Simulation summary

Crystal	Space group	Functional	Lattice constant a [Å]	Lattice constant b [Å]	Lattice constant c [Å]	expt.
Ag1 Rb2 S4 V1	Fddd	PBEsol	5.704	13.326	23.022	a = 5.82, b = 13.359, c = 23.184 Å (diffraction, on the paper's own axes)